Calculations on Zn₂Al (space group Cmmm, No. 65) with DFT-r2SCAN yield a theoretical bandgap energy of 0.0 eV.

Calculations on Ti₂Zn₃Ga (space group Pmm2, No. 25) (same cell size and shape as Zr₂Zn₃Ga) with DFT-PBEsol yield a theoretical bandgap energy of 0.0 eV.

With DFT-PBEsol, we obtain for ScAg₅ (space group P4/mmm, No. 123) an isotropically averaged Drude plasma energy of 5.555 eV, an intraband plasma frequency ω_p (E ∥ ab) of 5.291 eV, an intraband plasma frequency ω_p (E ∥ c) of 6.049 eV, a bulk resistivity × MFP, directional mean of 11.43 10⁻¹⁶ Ω m², a product of resistivity and electron mean free path in the ab plane of 12.79 10⁻¹⁶ Ω m² and a ρλ along the c-axis of 9.429 10⁻¹⁶ Ω m².

Calculations on SnBr₂ (space group C2/m, No. 12) (uniaxial [100] strain of +0.75%) with DFT (LDA) yield a volume per atom of 29 Å³ per atom.

With PET-OMAD-S (machine-learned potential), we obtain for Pb₇S₂Se₂Te₃ (space group C2/m, No. 12) a lowest zone-center optical phonon frequency (negative if imaginary) of 21.58 cm^-1.

Calculations on TaVN₂ (space group Pmn2₁, No. 31) with DFT-r2SCAN yield a ΔE_f of -0.9 eV per atom.

With PET-OMat-S (machine-learned potential), we obtain for Z-phase TaCrN (space group P4/nmm, No. 129) a volume per atom of 11 Å³ per atom.

Calculations on Ga4In2PSb5 (space group P3m1) (-1.2% biaxial strain in the (11-20) plane) with DFT-PBEsol (remark: without LO-TO splitting) yield a highest phonon wavenumber at q = 0 (without LO–TO splitting) of 339 cm^-1.

With PET-OMAD-S (machine-learned potential), we obtain for Ti₂VMoN₄ (space group P6̄m2, No. 187) a Hill-averaged shear modulus G_H of 192.8 GPa, a Hill-averaged Young's modulus of 474.8 GPa, a C11 of 525.8 GPa, a C12 of 131.5 GPa, a C13 of 178.5 GPa and a C33 of 647.1 GPa.

Calculations on cubic BaZrO₃ (uniaxial [001] strain of -1%) with DFT-r2SCAN yield a theoretical bandgap energy of 3.7 eV. Experiment gives unstrained BaZrO3 (perovskite, Pm-3m) a band gap of 5.0 eV (powder, optical spectroscopy).

With DFT-r2SCAN, we obtain for TlMgGaCl₆ (space group P312, No. 149) (remark: without LO-TO splitting) a highest phonon wavenumber at q = 0 (without LO–TO splitting) of 306 cm^-1.

With PET-MAD-S 1.6+D3(BJ) (machine-learned potential), we obtain for ordered FrCs₀.₅K₁.₅Br₃ (space group C2/m, No. 12) a volume per atom of 42 Å³ per atom.

With DFT-PBEsol, we obtain for Co₂FePd₅ (space group I4/mmm, No. 139) a density of electronic states g(E) within roughly 0.2 eV on either side of the Fermi level of 0.975 states/eV per atom, a spin polarization around the Fermi energy of -72.08 % and a maximum site-projected spin moment of 3.263 μ_B.

Calculations on Co₂NiAl (space group P4/mmm, No. 123) with MACE-MPA-0 (machine-learned potential) (remark: without LO-TO splitting) yield a highest phonon wavenumber at q = 0 (without LO–TO splitting) of 311 cm^-1.

With HSE06+D3, we obtain for Sc₂Se₃ (space group R3̄m, No. 166) a theoretical bandgap energy of 2.1 eV. In experiments on Sc2Se3 (Fddd), the band gap is 2.13 eV.

With PET-OMAD-S (machine-learned potential), we obtain for Y3PdAg2 (space group P-3m1) (on the lattice of Y3PdZn2) (remark: without LO-TO splitting) a highest phonon wavenumber at q = 0 (without LO–TO splitting) of 166 cm^-1.

Calculations on MnIrGa (space group I4mm, No. 107) with DFT (LDA) (remark: not the ground state) yield a theoretical bandgap energy of 0.0 eV.

With HISS, we obtain for Co3Ni (space group Pm-3m) (at 6 GPa) a volume per atom of 11 Å³ per atom.

Calculations on Sc₂SnC (space group R3̄m, No. 166) with DFT-PBEsol yield a Voigt-Reuss-Hill Poisson ratio ν_VRH of 0.233, a longitudinal sound velocity v_l (polycrystalline) of 5.997 km/s, a polycrystalline transverse sound velocity of 3.538 km/s and a Debye temperature derived from elastic moduli of 447.0 K.

Calculations on LaAg₂Al₂ (space group I4/mmm, No. 139) (under an applied pressure of 1.5 GPa) with DFT-HSE06 yield a lowest zone-center optical phonon frequency (negative if imaginary) of 62.25 cm^-1.

With DFT-PBEsol, we obtain for V₅Au (space group Cmmm, No. 65) a lowest zone-center optical phonon frequency (negative if imaginary) of 115.9 cm^-1.

With optB86b-vdW, we obtain for ordered CdI₁.₅Cl₁.₅ (space group C2, No. 5) ((001)-plane biaxial strain: +3%) a theoretical bandgap energy of 2.3 eV.

Calculations on B2 RuAl (space group Pm3̄m, No. 221) (+4.5% [001]/[110] shear strain) with TM yield a density of electronic states g(E) within roughly 0.2 eV on either side of the Fermi level of 0.784 states/eV per atom, a Fermi velocity averaged over the Fermi surface of 5.552 10⁵ m/s, an E_strained − E_unstrained of 11.74 meV per atom and a shear stress of 6.359 GPa.

Calculations on WPd₂ (space group Immm, No. 71) with SevenNet-0 (machine-learned potential) yield a bulk modulus B_0 of 242 GPa.